crystal; space group; system; theory; remark; result; experiment
Sc2Tc3Si; No. 194; -; r²SCAN; -; calculated band gap 0.0 eV; -
Cs2MgSiS4; C2; -; HSE06; -; volume per atom 33 Å^3/atom; -
Co5Pt4; No. 139; -; r²SCAN; -; magnetic moment 1.3 μ_B/atom; -
ordered GaSb0.75As0.25; No. 121; -; r2SCAN+rVV10; -; "shear modulus 37 GPa; Young's modulus (Y) 93 GPa"; -
ordered RuGe0.5Si0.5; No. 51; -; r²SCAN; -; volume per atom 13 Å^3/atom; -
ordered Cs0.5Rb0.5SnI2.5Br0.5; No. 26; -; r2SCAN+rVV10; -; "ρ_calc 4.50 g/cc; E_coh per atom 2.81 eV per atom"; -
pyrochlore La2Hf2O7; -; -; r2SCAN+U ΔSCF, scaled to measurement; -; estimated lowest 4f→5d absorption energy of Ce³⁺ 3.42 eV; -
TbNiP; P63/mmc; (0001) surface, no spin; r²SCAN; -; surface energy γ 1.9 J m⁻²; -
In29Ir3O48; R-3; -; HSE06; -; "ρ_calc 7.57 g/cc; E_hull (compound itself excluded from the hull) 11 meV/atom"; -
(21-30) ordered Cd0.75Zn0.25Te surface; No. 186; -; r2SCAN+rVV10; -; surface energy γ 0.3 J m⁻²; -
Be2SiO4; No. 9; -; HSE06; -; volume per atom 9 Å^3/atom; Be2SiO4 (R-3): volume 8.82 Å³/atom (diffraction)
Mg2MnN2; No. 12; neutral vacant Mn site; r2SCAN+rVV10; -; total magnetic moment difference (cell with one vacancy minus perfect cell) 3 μ_B; -
ordered Cs0.5RbK0.5TeO3; No. 147; -; r2SCAN+rVV10; -; "conduction-band density of states effective mass 2.14 m₀; valence-band DOS effective mass 1.60 m₀; minimum energy separation to the next conduction band for states near the CBM 0.50 eV; electron effective mass in the lightest direction 1.24 m₀; heaviest principal electron mass 1.97 m₀; absolute CBM offset between spin channels 0.00 eV"; -
CsLiMoO4; No. 216; -; r2SCAN+rVV10; -; magnetic moment 0.0 μ_B/atom; -
LuSb3Se6; P21/c; -; r2SCAN+rVV10; -; heat of formation -0.7 eV per atom; -
LaBiS; P4/nmm; -; RPBE; -; RPBE-calculated adsorption energy E_ads for CO -0.30 eV; -
(001) Mn4GeSb surface; No. 99; slab: large; RPBE; -; "ΔE_C (RPBE) 2.65 eV; ΔE_O (RPBE) 0.56 eV; DFT-RPBE ΔΔE_ads(C − O) 2.09 eV"; -
Hf2N2Te; No. 11; -; r²SCAN; -; volume per atom 18 Å^3/atom; -
Hf3ReOs2N; No. 227; -; r²SCAN; -; volume per atom 16 Å^3/atom; -
Zn16SnSi15N32; P1; start: r²SCAN, carriers: electrons; G0W0 from r2SCAN, with spin-orbit coupling where it matters, averaged at 300 K; -; average electron effective mass (G0W0) 0.33 m₀; -
LiMgNiZn3; No. 186; -; HSE06; -; magnetic moment 0.0 μ_B/atom; -
(11-20) Sr2TeBr2 surface; No. 164; -; r2SCAN+rVV10; -; "VBM depth below vacuum (semi-local functional) 5.18 eV; EA (semi-local DFT) 1.87 eV"; -
LuTe2; No. 58; -; r²SCAN; -; volume per atom 34 Å^3/atom; -
LaIr2Ga2; P4/nmm; (101) surface; r²SCAN; on (101), nearest to Ir and La; dissociative chemisorption energy of CH4 with fragments on neighbouring sites at the r²SCAN level 0.01 eV; -
Ti2Nb3Ga3; P63/mcm; -; r²SCAN; -; heat of formation -0.4 eV per atom; -
Li5TaO5; No. 12; -; an optimally tuned hybrid (PBE-based, with a spin-orbit correction); -; excess of the minimum direct energy gap over Eg as predicted by the optimally tuned hybrid 0.06 eV; -
LaV2ReO10; I4/m; -; r2SCAN+rVV10; -; heat of formation -2.6 eV per atom; -
La2SiON2Cl2; No. 82; -; r2SCAN+U ΔSCF, scaled to measurement; -; estimated lowest 4f→5d absorption energy of Ce³⁺ 3.16 eV; -
(11-23) Ti2CoAl3 surface; No. 166; -; r²SCAN; -; electron work function 4.2 eV; -
Ni25Si9; P-3; (2-1-11) surface, no spin; r²SCAN; -; surface energy γ 2.2 J m⁻²; -
W3Sb; No. 129; -; r²SCAN; -; "mean specific surface energy of the Wulff polyhedron 0.30 J m⁻²; area fraction of the dominant facet family in the Wulff shape 88 %; flatness of the minimum-surface-energy crystal shape 15.33; elongation of the equilibrium crystal shape 1; sphericity (Wulff construction) 0.35"; -
Sc4C3; No. 65; -; r2SCAN+rVV10; -; bulk modulus B 119 GPa; Sc4C3 (I-43d): bulk modulus 157 GPa